Computed values

DFT-LDA run on Ag2AlTi [P4/mmm] (remark: doubtful: it includes the strain energy of another functional's geometry) finished: energy of formation = -0.06 eV per atom
HSE06 hybrid DFT run on ilmenite-type NiO3Ti, +1% uniaxial strain along [0001] finished: lattice constant a = 5.015 Å, lattice constant c = 13.93 Å, density = 5.075 g/cm³, mean distance to the nearest neighbour = 1.898 Å, shortest distance from Ti to its first shell of neighbours = 1.859 Å, longest distance from Ti to its first shell of neighbours = 2.096 Å [observed: unstrained NiO3Ti (hexagonal, R-3): density 5 g/cm³ (298 K); unstrained NiO3Ti (ilmenite, R-3): a = 5.044, c = 13.819 Å]
SevenNet-0 (machine-learned potential) run on SiTa6W [Pm-3] finished: longitudinal speed of sound in a polycrystal = 4.322 km/s, transverse speed of sound in a polycrystal = 1.924 km/s, elastic Debye temperature = 249.5 K
PBEsol+D3(BJ) run on C10H4F2O2Se [Pnma] (remark: doubtful: it includes the strain energy of another functional's geometry) finished: energy of formation = -0.23 eV per atom
r²SCAN+D3(BJ) run on At2GeSc2 [R-3m], -2% biaxial strain in the (0001) plane finished: volume = 28.9 Å³ per atom
r²SCAN+D4 run on AgGaOS [Pc], P1 order with 50% unlike pairs finished: hole mass (harmonic mean over directions) = 1.712 m_e, median energy of the optical transitions = 6.237 eV
rVV10 run on C7H7BrN2S [P-1], at 3 GPa finished: volume = 10.1 Å³ per atom [observed: C7H7BrN2S (P-1) at ambient pressure: volume 11.90 Å³/atom (100 K, diffraction)]
DFT (PBEsol) run on Br4CrLi2 [C2/m], +1.6% biaxial strain in the (010) plane, other dimensions held finished: net moment = 0.00 μB per atom
DFT (PBEsol) run on Ag6AsPO8 [R3], -4.5% biaxial strain in the (10-10) plane, other dimensions held finished: mean electron mass = 0.82 electron masses
r2SCAN meta-GGA run on PdV5 [P4/mmm] finished: lattice constant a = 3.002 Å, lattice constant c = 9.026 Å, density = 7.374 g/cm³, mean distance to the nearest neighbour = 2.563 Å, shortest distance from V to its first shell of neighbours = 2.523 Å, longest distance from V to its first shell of neighbours = 3.002 Å
DFT (PBEsol) run on CaSb2O4 [I4/mmm] (remark: doubtful: two programs disagree under PBEsol) finished: energy of formation = -1.74 eV per atom
DFT-LDA run on Br2GeH2 [C2/c] (remark: doubtful) finished: hole mass (harmonic mean over directions) = 1.565 m_e